{"compound": "AlCu3Li2", "space_group": "R-3m, no. 166", "method": "DFT-r2SCAN", "energy of formation [eV/atom]": -0.14}
{"compound": "IrRuSb2", "space_group": "P2_1/c, no. 14", "method": "DFT-r2SCAN", "energy of formation [eV/atom]": -0.22}
{"compound": "NbFePt2", "space_group": "P4/mmm", "method": "DFT-r2SCAN", "energy of formation [eV/atom]": -0.53}
{"compound": "Br7CsGaSb", "space_group": "Cm, no. 8", "method": "r2SCAN+rVV10", "energy of formation [eV/atom]": -1.09}
{"compound": "K2SiAs2", "space_group": "Ibam", "method": "r2SCAN+rVV10", "energy of formation [eV/atom]": -0.58}
{"compound": "IInTe", "space_group": "Pmmn, no. 59", "method": "r2SCAN+rVV10", "energy of formation [eV/atom]": -0.46}
{"compound": "lithium hexafluoroaluminate (Li3AlF6)", "space_group": "R-3, no. 148", "method": "DFT-PBEsol", "energy of formation [eV/atom]": -3.21, "lab value": "Li3AlF6 (C2/c): formation enthalpy -3384 kJ/mol, or -3.507 eV/atom (298 K, NIST-JANAF thermochemical tables)"}
{"compound": "Be2Pt", "space_group": "Fm-3m, no. 225", "method": "DFT-r2SCAN", "energy of formation [eV/atom]": -0.31}
{"compound": "BIn2Pd6", "space_group": "P4/mmm, no. 123", "method": "DFT-r2SCAN", "energy of formation [eV/atom]": -0.47}
{"compound": "AgMoO2(AsO4)", "space_group": "P21/c", "method": "DFT-r2SCAN", "energy of formation [eV/atom]": -1.43}
{"compound": "RuSeTe", "space_group": "P2_13, no. 198", "method": "DFT-r2SCAN", "energy of formation [eV/atom]": -0.45}
{"compound": "AlF6KMg", "space_group": "Imma, no. 74", "method": "r2SCAN+rVV10", "energy of formation [eV/atom]": -3.74}
{"compound": "Rb3TmU3O12", "space_group": "R-3m", "method": "DFT-r2SCAN", "energy of formation [eV/atom]": -3.15}
{"compound": "BP2Rb3", "space_group": "C2/c, no. 15", "method": "r2SCAN+rVV10", "energy of formation [eV/atom]": -0.54}
{"compound": "AgTe3I", "space_group": "Pmna", "method": "r2SCAN+rVV10", "energy of formation [eV/atom]": -0.12}
{"compound": "GeMg2NiO5", "space_group": "Cm, no. 8", "method": "DFT-r2SCAN", "energy of formation [eV/atom]": -2.11}
{"compound": "Al2As2K", "space_group": "R-3m, no. 166", "method": "r2SCAN+rVV10", "energy of formation [eV/atom]": -0.51}
{"compound": "sodium hexafluoroyttrate (Na3YF6)", "space_group": "R3, no. 146", "method": "DFT-r2SCAN", "energy of formation [eV/atom]": -3.53}
{"compound": "Cu2SbAsS4", "space_group": "P21/c", "method": "DFT-r2SCAN", "energy of formation [eV/atom]": -0.28}
{"compound": "Ac3In", "space_group": "Pm-3m", "method": "DFT-PBEsol", "energy of formation [eV/atom]": -0.22}
{"compound": "NO3Cl", "space_group": "P21", "method": "r2SCAN+rVV10", "energy of formation [eV/atom]": -0.13}
{"compound": "Ac2RuZn", "space_group": "Amm2, no. 38", "method": "DFT-r2SCAN", "energy of formation [eV/atom]": -0.19}
{"compound": "H3ORb3", "space_group": "P2/m, no. 10", "method": "r2SCAN+rVV10", "energy of formation [eV/atom]": -0.77}
{"compound": "CdZnS2", "space_group": "I-42d", "method": "DFT-r2SCAN", "energy of formation [eV/atom]": -0.89}
{"compound": "4H-cadmium bromide", "method": "r2SCAN+rVV10", "energy of formation [eV/atom]": -1.05, "lab value": "CdBr2 (R-3m): formation enthalpy -314.8 kJ/mol (298 K)"}
{"compound": "niobium dioxyfluoride (NbO2F)", "space_group": "Cc, no. 9", "method": "DFT-r2SCAN", "energy of formation [eV/atom]": -2.97}
{"compound": "Cd17Y2", "space_group": "R-3m, no. 166", "system": "no spin", "method": "DFT-r2SCAN", "energy of formation [eV/atom]": -0.14}
{"compound": "AuCsRb", "space_group": "Cmcm, no. 63", "method": "DFT-r2SCAN", "energy of formation [eV/atom]": -0.17}
{"compound": "Li2S3Si", "space_group": "Cmc2_1, no. 36", "method": "r2SCAN+rVV10", "energy of formation [eV/atom]": -1.21}
{"compound": "Ca2GeO6Ti", "space_group": "R-3, no. 148", "method": "DFT-PBEsol", "energy of formation [eV/atom]": -2.81}
{"compound": "Cl4Cu3Rb", "space_group": "R32, no. 155", "method": "r2SCAN+rVV10", "energy of formation [eV/atom]": -1.01}
{"compound": "AsCuMg", "space_group": "Pnma, no. 62", "method": "HSE06+D3", "energy of formation [eV/atom]": -0.52}